First-principles data

CaTl3 (No. 221); PBE; volume per atom 29.3 Å³/atom [lab value: volume = 27.54 Å³/atom (diffraction)]
HfWN2 (No. 187), +1.2% biaxial strain in the (0001) plane; SevenNet-0 (machine-learned potential); volume per atom 10.5 Å³/atom